At the OFR2 level, a silver-on-nickel substitution (AgNi) in InCuNi4 [F-43m, No. 216] (1/16 substitution) (remark: not the ground state; doubtful) shows a density of states within about 0.4 eV of the Fermi energy of 0.994 states/eV per atom.

According to DFT (PBEsol), a neutral Pd vacancy (site 5 of 5) in Mg3Pd12Al [P4/mmm] (32-atom cell) has a density of states within about 0.4 eV of the Fermi energy of 0.787 states/eV per atom.

According to PET-OMat-S (machine-learned potential), neutral antisite silicon on the ruthenium sublattice (SiRu) (site 1 of 3) in Ru3Ta2Si2 [R3m, No. 160] (28-atom supercell, elemental reference states) has a formation energy E_f of 3.02 eV.

According to DFT (PBEsol), a silicon-on-aluminum substitution (SiAl) in TaAlC2 [P3m1, No. 156] (1/9 substitution) has a density of states within about 0.4 eV of the Fermi energy of 0.159 states/eV per atom.

At the r²SCAN+D3(BJ)-ATM level, Zr5Sc4 [I4/mmm, No. 139] shows an E_f of 0.03 eV per atom.

At the r2SCAN meta-GGA level, MnCuO2 [I4122] (remark: doubtful) shows a density of states within about 0.4 eV of the Fermi energy of 0.470 states/eV per atom and a spin polarization ratio near the Fermi energy of -46.97 %.

At the mBEEF level, the (100) surface of Rb2PBr5 [I4mm] (11.6 Å film) shows an electron affinity (EA) of 3.49 eV.

At the HSE06 hybrid DFT level, a (001) film of Ir2RhAl8 (about 11 Å thick (on the ordered crystal's own axes), with Ga for the outermost Al) shows a density of states within about 0.2 eV of the Fermi energy of 0.169 states/eV per atom.

According to r2SCAN meta-GGA, Ru3VGe2(101) surface [P4/mmm, No. 123] (film 11.3 angstroms in thickness) has a surface energy of 2.10 J m⁻².

According to r2SCAN meta-GGA, Mo2WNb3 [Cmmm, No. 65] has an E_f of -0.09 eV per atom.

At the HISS level, Ni substituting for Bi in Ba2BiTaO6 [C2/m] (1 in 4) (remark: doubtful: the moment doesn't fit the electron count, so bands are partly filled on this k-mesh) shows a theoretical max. energy gap near EF of 3.735 eV, a theoretical energy gap between occupied and unoccupied states of 0.000 eV, a total spin moment per cell of 2 μ_B and a largest atomic spin magnetic moment of 1.806 μ_B. Experiment gives Ba2BiTaO6 (R-3) a band gap of 3.2 eV (film, 40 nm, optical absorption).

At the DFT-LDA level, Ti3MnCr4 [Im-3m] (remark: doubtful: it includes the strain energy of another functional's geometry) shows a Ti3Cr5–Ti3Mn5 mixing energy (Im-3m endmembers as reference) of 26.22 meV per atom.